Calculated properties

Calculations on tetragonal CdTe$_4$ (space group P4$_2$/m) with r2SCAN+rVV10 yield a cell volume per atom of 37.1 Å3/atom.
With r²SCAN, we obtain for Pd7Zn8 (space group Immm) a cell volume per atom of 13.9 Å3/atom.
Calculations on cubic Zn (space group Fm-3m) (spin-unpolarized) with r²SCAN yield a cell volume per atom of 14.3 Å3/atom. In the lab, Zn (P63/mmc) shows a volume of 15.21 Å³/atom (diffraction).
With r2SCAN+rVV10, we obtain for Cu2B3N3I2 (space group P321) a cell volume per atom of 17.1 Å3/atom.
Calculations on rhombohedral La$_4$NiOs$_6$Pt (space group R-3m) with r²SCAN yield a cell volume per atom of 19.0 Å3/atom.
With rev-vdW-DF2, we obtain for triclinic (S$_2$)(AsCl$_3$) (space group P-1) a cell volume per atom of 29.1 Å3/atom.
With HSE06, we obtain for CuGaGeSiP4 (space group I-4) a cell volume per atom of 19.0 Å3/atom.
With r²SCAN, we obtain for tetragonal LaAuAl$_3$ (space group I4mm) a cell volume per atom of 20.8 Å3/atom.
Calculations on HfPo2Te3 (space group Cmcm) with vdW-DF-cx yield a cell volume per atom of 33.9 Å3/atom.
With r2SCAN+rVV10, we obtain for orthorhombic Rb$_2$NaIn$_3$Te$_6$ (space group Ibam) a cell volume per atom of 34.1 Å3/atom.
With r²SCAN, we obtain for tetragonal Be$_2$Al$_3$BS$_8$ (space group P-4) a cell volume per atom of 18.1 Å3/atom.
With r²SCAN, we obtain for Ba3Pt4As4 (space group Immm) a cell volume per atom of 23.9 Å3/atom.
Calculations on tetragonal CoMn$_3$N$_4$ (space group I4/mmm) with r²SCAN yield a cell volume per atom of 8.8 Å3/atom.
Calculations on orthorhombic Zn$_2$WMo$_2$O$_8$ (space group Cmc2$_1$) with HSE06 yield a cell volume per atom of 11.0 Å3/atom.
With r²SCAN, we obtain for SnBi2Sb2 (space group P-3m1) a cell volume per atom of 33.1 Å3/atom.
Calculations on tetragonal Li$_2$PtH$_4$ (space group I4/mmm) with r²SCAN yield a cell volume per atom of 9.5 Å3/atom.